DFT results

HSE predicts that CdP2 (P41212) has a theoretical band gap of 2.13 eV. Experiment gives it a band gap of 2.02 eV (single crystal, 293 K).
GW (G0W0 from r²SCAN) gives Cd3Si2I6F8 (P-3) (start: r²SCAN) a theoretical band gap of 4.35 eV.
HSE06 with spin-orbit coupling predicts that orthorhombic BaSi2 has a theoretical band gap of 1.28 eV. In experiments on BaSi2 (Pnma), the band gap is 1.3 eV (orthorhombic BaSi2 type, 300 K, indirect).
r²SCAN+rVV10 gives GaIr2Ta2Sb (I-42d) a theoretical band gap of 0.94 eV.
r²SCAN gives Cu3YSr2O7 (Pmmm) a theoretical band gap of 0.00 eV.
r²SCAN gives Co2PtN (P63/mmc) (no spin) a theoretical band gap of 0.00 eV.
HSE06+D3 predicts that ZnCu4PtPd4 (R3m) has a theoretical band gap of 0.00 eV.
r²SCAN+U predicts that CuLiO2 (P-1) has a theoretical band gap of 0.97 eV.